DFT results

Within DFT-PBEsol, moissanite-6H (SiC) is found to have a lattice constant a of 3.081 Å, a lattice constant c of 15.12 Å, a density of 3.216 g/cm³, a mean distance to the nearest neighbour of 1.886 Å, a shortest distance from C to its first shell of neighbours of 1.885 Å and a longest distance from C to its first shell of neighbours of 1.895 Å. Experiment gives SiC (P63mc) a = 3.082, c = 15.118 Å (6H, 298 K) and a density of 3210 kg/m³ (6H, 300 K). NaSrIn3P4 in P-43m, cubic ((001) in-plane biaxial strain of +3%, no out-of-plane cell relaxation) was studied in hybrid DFT (HSE06), where its calculated smallest direct gap equals 0.637 eV. Within AM05, NaCuRe2O8 in I-4 (remark: doubtful) is found to have a hole mass (harmonic mean over directions) of 5.491 m_e. Within GW (G₀W₀@PBE), ordered In0.25Al0.75As in P-43m, cubic is found to have a calculated band gap of 1.87 eV. 2H-Ag (initial structure: hcp) was studied in DFT (r2SCAN), where its density equals 10.34 g/cm³, its mean distance to the nearest neighbour equals 2.888 Å, its lattice constant a equals 2.888 Å, its lattice constant c equals 4.797 Å and its shortest distance from Ag to another atom equals 2.888 Å. Experimentally, it has a = 2.93, c = 4.79 Å (diffraction). Experimentally, Ag (Fm-3m) has a density of 10.5 g/cm³ (bulk). SiIn in I-4m2 was studied in DFT-PBE, where its density of states within about 0.2 eV of the Fermi level equals 0.498 states/eV per atom and its mean Fermi velocity equals 10.05 10⁵ m/s. Within HSE06@PBE, B2NP in P3m1, trigonal ((11-20) in-plane biaxial strain of +2%, no out-of-plane cell relaxation) is found to have a calculated smallest direct gap of 1.507 eV. Within HSE06@PBE, zinc-blende BeS in F-43m, cubic (-0.75% strain applied along the [001] axis) is found to have a calculated smallest direct gap of 6.785 eV. ordered GaAs0.75P0.25 in P-43m, cubic was studied in DFT (r2SCAN), where its volume equals 22.1 Å³ per atom. CaTl2Si2 in P4mm, tetragonal was studied in DFT-PBEsol, where its volume equals 28.5 Å³ per atom. Sr3HfTiO7 in I4mm, tetragonal (biaxially strained by +2% in the (110) plane) was studied in DFT-PBEsol, where its electron effective mass equals 0.66 electron masses. InGaAl5As7 in Cm, monoclinic (+2% strain applied along the [010] axis) was studied in PET-OMat-S (machine-learned potential), where its energy relative to the unstrained cell equals 2.761 meV/atom and its uniaxial stress, positive in tension equals 1.825 GPa. SnSi2 in P6/mmm was studied in DFT (r2SCAN), where its volume equals 20.3 Å³ per atom. Within DFT-PBE, CuAu-ordered In0.5Ga0.5Sb in P-4m2, tetragonal (+2.4% [100] uniaxial strain, lateral dimensions fixed) (remark: without LO-TO splitting) is found to have a highest zone-center phonon of 194 cm⁻¹. AlB2As3 in P-6m2, hexagonal was studied in DFT (LDA), where its density of states within about 0.4 eV of the Fermi level equals 0.262 states/eV per atom. Within DFT-PBE, ordered Mg0.25Zn0.75S in P3m1, trigonal (biaxially strained by -1.5% in the (0001) plane) is found to have a calculated smallest direct gap of 2.379 eV. In experiments on Mg0.25Zn0.75S (alloy, P63mc), the band gap is 3.95 eV (film, 300 K, optical transmission).